{"compound": "NaBi4S7", "space_group": "#164", "method": "r2SCAN+rVV10", "volume [A^3/atom]": 25.0}
{"compound": "Ca2GeO4", "space_group": "Pnma", "experiment": "volume = 14.46 Å³/atom (295 K, diffraction)", "method": "r²SCAN", "volume [A^3/atom]": 14.4}
{"compound": "TaNiPd4Au4", "space_group": "#12", "method": "r²SCAN", "volume [A^3/atom]": 15.7}
{"compound": "RhAuCd2", "space_group": "#123", "method": "r²SCAN", "volume [A^3/atom]": 17.3}
{"compound": "K2AgSbS4", "space_group": "#82", "experiment": "K2AgSbS4 (Pnn2): volume = 27.04 Å³/atom (diffraction)", "method": "r2SCAN+rVV10", "volume [A^3/atom]": 27.6}
{"compound": "ZrSiO", "space_group": "P4/nmm", "method": "GGA-PBEsol", "volume [A^3/atom]": 13.0}
{"compound": "MgZn3O4", "space_group": "P-43m", "method": "r²SCAN", "volume [A^3/atom]": 11.8}
{"compound": "phosphorus trioxide", "space_group": "#63", "experiment": "P4O6 (P21/m): volume = 16.60 Å³/atom (diffraction)", "method": "r²SCAN", "volume [A^3/atom]": 18.0}
{"compound": "Cs2MgAuAs", "space_group": "#63", "method": "r²SCAN", "volume [A^3/atom]": 34.3}
{"compound": "TaAl2Si", "space_group": "I4/mmm", "method": "r²SCAN", "volume [A^3/atom]": 15.1}
{"compound": "SrLaHfIrO6", "space_group": "Pc", "method": "r²SCAN", "volume [A^3/atom]": 13.1}
{"compound": "Na2NbSbO6", "space_group": "#146", "method": "r²SCAN", "volume [A^3/atom]": 12.9}